Simulation summary

Calculations on WMoS2Se2 (space group R3m) (at 1 GPa) with PBE+D3(BJ) yield a cell parameter a of 3.209 angstrom, a c of 36.65 angstrom, a mass per unit volume of 7.648 g cm⁻³, a ⟨d_NN⟩ of 2.445 angstrom, a min. Se–1NN distance of 2.521 angstrom and a largest Se–ligand distance in the first coordination shell of 2.527 angstrom.

With PBE+D3(BJ), we obtain for TiTaTe₄ (space group P3̄m1) a cell parameter a of 3.664 angstrom, a c of 12.96 angstrom, a mass per unit volume of 8.151 g cm⁻³, a ⟨d_NN⟩ of 2.764 angstrom, a min. Te–1NN distance of 2.739 angstrom and a largest Te–ligand distance in the first coordination shell of 2.788 angstrom.

With DFT-PBE, we obtain for RbPbI₂Br (space group P4/mmm) (external pressure of 1 GPa) a cell parameter a of 6.288 angstrom, a c of 5.857 angstrom, a mass per unit volume of 4.492 g cm⁻³, a ⟨d_NN⟩ of 3.288 angstrom, a min. I–1NN distance of 3.144 angstrom and a largest I–ligand distance in the first coordination shell of 3.144 angstrom.

Calculations on Pt₅Ga₃ (space group Cmmm) with DFT-PBE yield a cell parameter a of 7.555 angstrom, a b-axis lattice constant of 8.080 angstrom, a c of 4.000 angstrom, a mass per unit volume of 16.11 g cm⁻³, a ⟨d_NN⟩ of 2.633 angstrom and a min. Pt–1NN distance of 2.539 angstrom. As measured, it has a = 7.44, b = 8.031, c = 3.948 Å (diffraction, on the paper's own axes).